{"formula": "BaBr2F8", "sg": "I-4", "xc": "rMS-RPBEl", "theoretical widest band gap in the vicinity of the Fermi level [eV]": 3.849, "theoretical energy gap between occupied and unoccupied states [eV]": 3.849}
{"formula": "Ge7S2Se2Te3", "sg": "Cm", "xc": "HSEsol", "theoretical widest band gap in the vicinity of the Fermi level [eV]": 0.576, "theoretical energy gap between occupied and unoccupied states [eV]": 0.576}
{"formula": "HfSnGe2O8", "sg": "Pm", "case": "point defect S_O (site 6 of 8), 1 in 32", "xc": "DFT (PBEsol)", "theoretical widest band gap in the vicinity of the Fermi level [eV]": 1.085, "theoretical energy gap between occupied and unoccupied states [eV]": 1.085}
{"formula": "FrSbO3", "sg": "P-1", "case": "point defect Va_Sb^{×}, 30-atom cell", "xc": "HSE06 hybrid DFT", "theoretical widest band gap in the vicinity of the Fermi level [eV]": 1.563, "theoretical energy gap between occupied and unoccupied states [eV]": 1.563, "total spin magnetic moment of the cell [μB]": 5, "maximum local spin moment [μB]": 0.825}
{"formula": "ScGa2AlN4", "sg": "Cmmm", "case": "point defect Ge_Ga, 1 in 8", "xc": "HSE06 hybrid DFT", "theoretical widest band gap in the vicinity of the Fermi level [eV]": 0.929, "theoretical energy gap between occupied and unoccupied states [eV]": 0.000}
{"formula": "BeZnS2", "sg": "I-42d", "case": "point defect Va_S^{×}, 32-atom cell", "xc": "r2SCAN+rVV10", "theoretical widest band gap in the vicinity of the Fermi level [eV]": 2.513, "theoretical energy gap between occupied and unoccupied states [eV]": 2.513}
{"formula": "CuHg2GaS4", "sg": "I-4", "case": "point defect Ag_Hg (site 2 of 2), 10% Ag", "xc": "HSE06 hybrid DFT", "theoretical widest band gap in the vicinity of the Fermi level [eV]": 1.103, "theoretical energy gap between occupied and unoccupied states [eV]": 0.000}
{"formula": "Fr4TlF5", "sg": "I4", "xc": "HSE06 hybrid DFT", "theoretical widest band gap in the vicinity of the Fermi level [eV]": 5.705, "theoretical energy gap between occupied and unoccupied states [eV]": 5.705}
{"formula": "triclinic CuWO4", "case": "point defect In_W, 1 in 4", "xc": "HSE06 hybrid DFT", "remark": "not the ground state; doubtful", "theoretical widest band gap in the vicinity of the Fermi level [eV]": 1.698, "expt.": "undoped CuWO4 (triclinic, wolframite-related, P-1): band gap 2.3 eV (300 K, optical absorption)"}
{"formula": "YSc3Al4N8", "sg": "Cm", "case": "point defect P_N (site 5 of 8), 12.5% P", "xc": "optPBE-vdW", "theoretical widest band gap in the vicinity of the Fermi level [eV]": 1.524, "theoretical energy gap between occupied and unoccupied states [eV]": 1.524}
{"formula": "SnWMoS6", "case": "two-dimensional crystal", "xc": "vdW-DF2", "theoretical widest band gap in the vicinity of the Fermi level [eV]": 0.398, "theoretical energy gap between occupied and unoccupied states [eV]": 0.398}
{"formula": "Bi2Se2Te", "case": "S substituting for Se (3-fold site) in a sheet, 25% S", "xc": "r2SCAN meta-GGA", "theoretical widest band gap in the vicinity of the Fermi level [eV]": 1.250, "theoretical energy gap between occupied and unoccupied states [eV]": 1.250}